First-principles data

Crystal, Space group, Case, Theory, Result, experiment
Ce2Pt4ZnSn3, "P-4m2, tetragonal", -, PBEsol+SOC, density of states within about 0.2 eV of the Fermi energy 2.103 states/eV per atom; largest on-site spin moment 0.637 Bohr magnetons; maximum absolute local orbital moment 0.703 Bohr magnetons, -
Sc3Pd2In4, "P-6, hexagonal", -, rMS-RPBEl, density of states within about 0.2 eV of the Fermi energy 0.341 states/eV per atom, -
Ir3Ni3Ge2Si2, "Cm, monoclinic", -, HSEsol, density of states within about 0.2 eV of the Fermi energy 0.400 states/eV per atom, -
beta-Co, -, "[001] axis strained by -3%, remaining dimensions unchanged", r²SCAN, density of states within about 0.2 eV of the Fermi energy 0.732 states/eV per atom; average band velocity magnitude at EF 5.173 10⁵ m/s; spin polarisation of the electronic states near the Fermi level -68.53 %; largest on-site spin moment 1.959 Bohr magnetons, "Co (cubic close-packed (fcc), nanocrystalline, Fm-3m): ordered moment 1.8 μB (film, 21.6 nm, for Co, 300 K, SQUID magnetometry)"
La2Ni4AlSi3, P-4m2, -, GGA-PBEsol, density of states within about 0.2 eV of the Fermi energy 0.717 states/eV per atom, -
TiRu3Al5, "Imm2, orthorhombic", 5 GPa, GGA-PBEsol, density of states within about 0.2 eV of the Fermi energy 0.427 states/eV per atom, -
Ti6Zn2C, "Fm-3m, cubic", -, r²SCAN, density of states within about 0.2 eV of the Fermi energy 1.464 states/eV per atom, -
SnSb3, "R-3m, rhombohedral", +2% strain applied along the [11-20] axis, r²SCAN, density of states within about 0.2 eV of the Fermi energy 0.288 states/eV per atom; strain-induced change in total energy 2.291 meV/atom; σ_uniaxial (tensile > 0) 1.215 GPa, -
Pd3Ni2AgIn2, "R3m, rhombohedral", -, r²SCAN+rVV10, density of states within about 0.2 eV of the Fermi energy 0.556 states/eV per atom, -
Ni3HgAl2, "P4/mmm, tetragonal", -, HSE12, density of states within about 0.2 eV of the Fermi energy 0.257 states/eV per atom, -
W8Pt, "I4/mmm, tetragonal", -, GAM, density of states within about 0.2 eV of the Fermi energy 0.753 states/eV per atom, -
ReCl6, "P-31m, trigonal", "ε_biax = +2% in the (0001) plane, all other strains zero", TASK, density of states within about 0.2 eV of the Fermi energy 0.530 states/eV per atom; spin polarisation of the electronic states near the Fermi level 100 %; largest on-site spin moment 1.124 Bohr magnetons, -
ZnZr4In5, "P4/mmm, tetragonal", -, rev-vdW-DF2, density of states within about 0.2 eV of the Fermi energy 0.627 states/eV per atom, -
Sc4SiGe3, "Cm, monoclinic", -, HSE, density of states within about 0.2 eV of the Fermi energy 0.392 states/eV per atom, -
Ag3BiSe4, "C2/m, monoclinic", -, r²SCAN, density of states within about 0.2 eV of the Fermi energy 0.378 states/eV per atom, -
Ti4PbSb, "P-6m2, hexagonal", -, r²SCAN, density of states within about 0.2 eV of the Fermi energy 1.099 states/eV per atom, -
SnCd4Se4Te, "R3m, rhombohedral", under biaxial strain of +2.4% in the (0001) plane, HSE, density of states within about 0.2 eV of the Fermi energy 0.103 states/eV per atom, -
Cr6CoNi, P-6m2, -, v2-sregTM, density of states within about 0.2 eV of the Fermi energy 1.258 states/eV per atom, -
Nb8Au, "I4/mmm, tetragonal", under biaxial strain of +2% in the (001) plane, r²SCAN, density of states within about 0.2 eV of the Fermi energy 0.856 states/eV per atom; strain-induced change in total energy 11.17 meV/atom; mean in-plane stress σ∥ (positive = tensile) 4.782 GPa, -
AsS, "C2/m, monoclinic", -, r²SCAN+D3(BJ), density of states within about 0.2 eV of the Fermi energy 0.060 states/eV per atom, -
Ni7Ga, "I4/mmm, tetragonal", -, GGA-PBEsol, density of states within about 0.2 eV of the Fermi energy 1.311 states/eV per atom; spin polarisation of the electronic states near the Fermi level -69.47 %; Hill-averaged shear modulus GH 95.91 GPa; VRH-averaged elastic modulus E 251.2 GPa; stiffness matrix element C11 297.6 GPa; stiffness matrix element C12 178.4 GPa, -
RuPdSi, "P4/nmm, tetragonal", -, r²SCAN, density of states within about 0.2 eV of the Fermi energy 0.923 states/eV per atom, -
Ni3Sn-type Ti3In, -, "[1-100] axis strained by +1%, remaining dimensions unchanged", AM05, density of states within about 0.2 eV of the Fermi energy 1.001 states/eV per atom, -
ScCo2, "Fd-3m, cubic", ferromagnetic, GGA-PBEsol, density of states within about 0.2 eV of the Fermi energy 1.279 states/eV per atom; spin polarisation of the electronic states near the Fermi level -29.41 %; largest on-site spin moment 0.904 Bohr magnetons, -